Calculated properties

## WCu3 [I4/mmm]
MACE-MPA-0 (machine-learned potential) results
energy of formation: 0.44 eV per atom

## Ti2NbPt3 [Amm2]
PET-OMat-S (machine-learned potential) results
energy of formation: -0.51 eV per atom

## PtNi [R-3m], spins ferromagnetic
BEEF-vdW results
remark: doubtful: it includes the strain energy of another functional's geometry
energy of formation: -0.02 eV per atom
lab value: PtNi (P4/mmm): formation enthalpy -19 kJ/mol (298 K, calorimetry)

## CdSnZn2Te4 [C2/m]
BLYP results
remark: doubtful: it includes the strain energy of another functional's geometry
energy of formation: -0.22 eV per atom